Computed values

[DFT (LDA)] hexagonal TaNbC2 (P-6m2), Sb-on-Nb substitution, 1 in every 9 substituted: lattice parameter a = 3.022 angstrom, lattice constant c = 5.701 angstrom, doped-site bond distance d_avg, averaged over the 6 nearest neighbours = 2.424 angstrom, change in cell volume per atom = 1.276 %
[DFT-PBE] orthorhombic CsCu2I3 (Cmcm): lattice parameter a = 11.59 angstrom, unit-cell parameter b = 14.66 angstrom, lattice constant c = 5.470 angstrom [experiment: a = 10.505, b = 13.147, c = 6.072 Å (diffraction, on the paper's own axes)]
[DFT-PBEsol] GeSnO4 (Cmmm), N substituting for O (next to 2 Ge and 1 Sn), 1 in 16: lattice parameter a = 6.473 angstrom, unit-cell parameter b = 6.590 angstrom, lattice constant c = 3.066 angstrom, doped-site bond distance d_avg, averaged over the 3 nearest neighbours = 2.019 angstrom, change in cell volume per atom = 0.972 %
[DFT-r2SCAN] open-framework silicon (Si24): lattice parameter a = 3.829 angstrom, unit-cell parameter b = 10.71 angstrom, lattice constant c = 12.67 angstrom [experiment: a = 3.815, b = 10.684, c = 12.628 Å (single crystal, 100 K, single-crystal X-ray diffraction, on the paper's own axes)]
[DFT-PBEsol] 3C-silicon carbide (F-43m): lattice parameter a = 4.364 angstrom, calculated density = 3.203 g/cm³, average nearest-neighbour interatomic distance = 1.890 angstrom, average bond length from C to its 4 closest atoms = 1.890 angstrom [experiment: a = 4.359 Å (cubic, 300 K), density = 3.21 g/cm³ (β, cubic, theoretical)]
[DFT (LDA)] cubic perovskite RbMnF3 (Pm-3m): lattice parameter a = 4.138 angstrom [experiment: a = 4.25 Å]
[DFT-r2SCAN] Na2H (P-3m1): lattice parameter a = 3.434 angstrom, lattice constant c = 6.169 angstrom
[DFT-PBEsol] GeSb2Te4, In substituting for Ge in a sheet, 1 in 4: lattice parameter a = 4.235 angstrom, thickness excluding van der Waals radii = 10.77 angstrom, doped-site bond distance d_avg, averaged over the 6 nearest neighbours = 3.032 angstrom, relative variation of the area per atom = 0.951 %
[DFT-PBEsol] vanadium disulfide (VS2), atomically thin sheet: lattice parameter a = 3.124 angstrom, thickness excluding van der Waals radii = 2.938 angstrom
[DFT-PBEsol] monoclinic Ti3SeS2 (Cm), Sn-on-Ti substitution (next to 3 S and 3 Se), 1 in every 18 substituted: lattice parameter a = 8.713 angstrom, unit-cell parameter b = 3.294 angstrom, lattice constant c = 6.581 angstrom, doped-site bond distance d_avg, averaged over the 6 nearest neighbours = 2.658 angstrom, change in cell volume per atom = 2.723 %
[DFT-PBEsol] LiInO2 (R-3m): lattice parameter a = 3.176 angstrom, lattice constant c = 14.96 angstrom, calculated density = 5.865 g/cm³, average nearest-neighbour interatomic distance = 2.206 angstrom, shortest interatomic distance d_min = 2.194 angstrom
[DFT-PBEsol] tetragonal HfZrSi2O8 (I-4m2), Al-on-Si substitution (site 1 of 2), 1 in every 6 substituted: lattice parameter a = 6.597 angstrom, lattice constant c = 6.028 angstrom, doped-site bond distance d_avg, averaged over the 4 nearest neighbours = 1.732 angstrom, change in cell volume per atom = 1.146 %
[DFT-PBEsol] K3BiO3 (P213): lattice parameter a = 8.355 angstrom
[DFT-PBEsol] tetragonal dinickel boride (Ni2B) (I4/mcm), Zn-on-Ni substitution, 1 in every 16 substituted: lattice parameter a = 4.948 angstrom, lattice constant c = 4.217 angstrom, doped-site bond distance d_avg, averaged over the 15 nearest neighbours = 2.478 angstrom, change in cell volume per atom = 1.341 %
[DFT-PBE] tetragonal Cd2ZnTe3 (I-4m2): lattice parameter a = 4.552 angstrom, lattice constant c = 19.45 angstrom, calculated density = 5.546 g/cm³, average nearest-neighbour interatomic distance = 2.771 angstrom, shortest interatomic distance d_min = 2.704 angstrom
[DFT-PBE] orthorhombic In3Ga2P3As2 (Imm2): lattice parameter a = 4.138 angstrom, unit-cell parameter b = 4.147 angstrom, lattice constant c = 29.47 angstrom, calculated density = 4.771 g/cm³, average nearest-neighbour interatomic distance = 2.524 angstrom, shortest interatomic distance d_min = 2.439 angstrom